Simulation summary

Formula & Space group & System & measured & Functional & Remark & Result \\
\hline
Hf$_{2}$Pt$_{2}$GaSb & I$\bar{4}$2d, #122 & - & - & PET-OMAD-S (machine-learned potential) & - & ΔE$_{f}$ -1.0 eV/atom \\
CoPt2NiAl4 & Cmmm & - & - & r2SCAN & - & mean atomic volume 13 Å³/atom \\
Hf$_{2}$Ti$_{2}$Se$_{3}$S$_{5}$ & P1, #1 & - & - & rVV10 & - & Hill shear modulus 24.26 GPa; VRH-averaged elastic modulus E 60.13 GPa; maximum phonon frequency at Γ (simulation cell) 319.2 1/cm; energy of mixing ΔE$_{mix}$ (reference states: HfTiS$_{4}$ and HfTiSe$_{4}$, both in space group C2/c) 0.381 meV per atom; Poisson's ratio (Voigt–Reuss–Hill average) 0.239 \\
Ga$_{4}$AsN$_{3}$ & P$\bar{4}$3m, #215 & - & - & MS-B86bl & - & mean atomic volume 14 Å³/atom \\
V6Mo3Al2Zn & Immm & - & - & PBEsol & - & DOS within ~0.4 eV of E$_{F}$ 1.031 states/eV per atom \\
Zr$_{2}$CN & R$\bar{3}$m, #166 & - & - & PBEsol & - & θ$_{D}$^el 723.8 K \\
MgCeSn & I4/mmm & - & - & PBEsol & without LO-TO splitting & highest phonon wavenumber at q = 0 (without LO–TO splitting) 242 1/cm \\
ordered AlP$_{0.5}$As$_{0.5}$ & P$\bar{4}$m2, #115 & at 2 GPa & - & GLLB-SC & - & calculated electronic band gap 2.2 eV \\
WTaS$_{3}$Se & P3m1, #156 & - & - & rVV10 & - & ΔE$_{f}$ -0.8 eV/atom \\
CaF2-type NiSi$_{2}$ & - & - & volume 13.17 Å³/atom (diffraction) & PBEsol & - & mean atomic volume 13 Å³/atom \\
KBiF4 & P4/mmm & - & - & LDA & without LO-TO splitting & highest phonon wavenumber at q = 0 (without LO–TO splitting) 380 1/cm \\
RuPt & P$\bar{3}$m1, #164 & on the lattice of RuNi & - & PBEsol & - & DOS within ~0.2 eV of E$_{F}$ 1.069 states/eV per atom; mean Fermi velocity ⟨v$_{F}$⟩ 4.219 10⁵ m/s; direction-averaged Drude plasma frequency 7.760 eV; Drude ħω_p (ab-plane component) 7.993 eV; ħω_p,c 7.273 eV; orientationally averaged ρλ figure of merit 4.553 10⁻¹⁶ Ω m² \\
Mo$_{3}$Au$_{2}$ & I4/mmm, #139 & - & - & PBEsol & - & ΔE$_{f}$ 0.2 eV/atom \\
SrCoO$_{6}$Cl & P312, #149 & - & - & r2SCAN & - & mean atomic volume 12 Å³/atom \\
Ir$_{2}$Ag$_{5}$ & C2/m, #12 & - & - & PET-OMAD-S (machine-learned potential) & - & mean atomic volume 16 Å³/atom \\
ScZrCdZn & P4mm, #99 & - & - & r2SCAN & - & ΔE$_{f}$ -0.3 eV/atom \\
K$_{2}$PdS$_{3}$ & C2/m, #12 & - & - & r2SCAN+rVV10 & doubtful & hole eff. mass (directional harmonic avg.) 1.344 m₀ \\
In5PAs2Sb2 & C2/m & - & - & PET-MAD-S 1.6 (machine-learned potential) & - & softest optical mode frequency at q = 0 (negative if unstable) 33.88 1/cm \\
Ca$_{2}$ZnSnN & P4/mmm, #123 & - & - & r2SCAN+D3(BJ) & - & ΔE$_{f}$ -0.7 eV/atom \\
Al$_{4}$NAs$_{3}$ & Amm2, #38 & - & - & PBEsol & - & mean atomic volume 19 Å³/atom \\
Rh2ZnAl & Fm-3m & -1% uniaxial strain along [001] & - & HSE06 & - & calculated electronic band gap 0.0 eV \\
Ba3WO6 & R-3 & - & - & HSE06 & - & mean atomic volume 18 Å³/atom \\
AgIn$_{2}$AsSe$_{2}$ & I$\bar{4}$m2, #119 & - & - & PBEsol & - & softest optical mode frequency at q = 0 (negative if unstable) 30.59 1/cm \\
AgCuInGaTe$_{4}$ & I$\bar{4}$, #82 & - & - & r2SCAN & - & ΔE$_{f}$ -0.4 eV/atom \\
Hf$_{2}$RuPd & Fm$\bar{3}$m, #225 & - & - & HSE06 & without LO-TO splitting & highest phonon wavenumber at q = 0 (without LO–TO splitting) 153 1/cm \\
Mg$_{2}$CuGaSe$_{4}$ & I$\bar{4}$2m, #121 & +0.8% uniaxial strain along [110] & - & r2SCAN & - & a-axis length 5.802 Å; c-axis length 11.45 Å; crystallographic density D$_{x}$ 4.289 g/cc; mean NN distance 2.466 Å; minimum first-shell coordination distance d$_{min}$ of Mg 2.558 Å; largest Mg–ligand distance in the first coordination shell 2.561 Å \\
Cu$_{2}$HgPbS$_{4}$ & I$\bar{4}$2m, #121 & - & - & r2SCAN & without LO-TO splitting & highest phonon wavenumber at q = 0 (without LO–TO splitting) 296 1/cm \\
Nb$_{2}$PtAu & I4/mmm, #139 & - & - & N12 & - & mean atomic volume 16 Å³/atom \\
Sn$_{2}$PtSSe$_{5}$ & P3m1, #156 & - & - & vdW-DF3-opt2 & - & mean atomic volume 24 Å³/atom \\
KCuO & Cmcm, #63 & - & - & PBEsol & - & θ$_{D}$^el 217.0 K \\
Mg$_{2}$CdZnO$_{4}$ & P$\bar{4}$m2, #115 & - & - & OFR2 & - & calculated electronic band gap 1.4 eV \\
ZrV2Al2 & P4/mbm & on the lattice of ZrTi2Al2 & - & r2SCAN+SOC & - & DOS within ~0.2 eV of E$_{F}$ 0.923 states/eV per atom \\